Calculated properties

compound	expt.	functional	result
hemimorphite (Zn4Si2O7(OH)2·H2O)	bulk modulus = 74 GPa (orthorhombic hemimorphite, Brillouin spectroscopy)	BEEF-vdW	bulk modulus B0 77 GPa
D8m Cr5Si3	volume = 12.18 Å³/atom (diffraction)	HSE06	volume per atom 13.6 Å³/atom